First-principles data

PBE+D3(BJ) gives Zn3S2Se (space group P3m1) (-1.2% biaxial strain in the (11-20) plane) a hole mass (harmonic mean over directions) of 0.333 m_e, an energy relative to the unstrained cell of 2.536 meV/atom and a mean in-plane stress, positive in tension of -1.671 GPa.
GFN1-xTB (tight binding) predicts that an atomically thin sheet of W3MoS7Te (+2.4% biaxial strain in its plane) has a hole mass (harmonic mean over directions) of 1.175 m_e, an energy relative to the unstrained cell of 12.48 meV/atom and a mean in-plane stress, positive in tension of 2.627 N/m.
PBE+D3 gives GaAlPSb (space group Pmm2) (remark: doubtful: the gap is so narrow that the bands may be inverted) a hole mass (harmonic mean over directions) of 0.140 m_e.
TPSS predicts that alpha-bismuth ferrite (+0.75% biaxial strain in the (0001) plane) has a hole mass (harmonic mean over directions) of 3.204 m_e and a largest spin moment on one atom of 3.755 μB. In experiments on BiFeO3 (R3c), the ordered moment is 3.9 μB (for Fe, give or take 0.2, including the spin that spreads onto neighbouring oxygen, at 5 K, by inelastic neutron scattering, on a single crystal).
SCAN gives ordered In1.5Ga0.5O3 (space group R3) (remark: doubtful) a hole mass (harmonic mean over directions) of 1.742 m_e.
revPBE predicts that Pb6S5Se (space group P-3m1) (+4.5% biaxial strain in the (0001) plane) (remark: doubtful: the gap is so narrow that the bands may be inverted) has a hole mass (harmonic mean over directions) of 0.174 m_e.
GGA-PBE predicts that Ge3Zr2HfO9 (space group P-3m1) has a hole mass (harmonic mean over directions) of 1.842 m_e.
GGA-PBE gives LiAlO2 (space group R3m) (at 4.5 GPa) (remark: doubtful) a hole mass (harmonic mean over directions) of 1.114 m_e.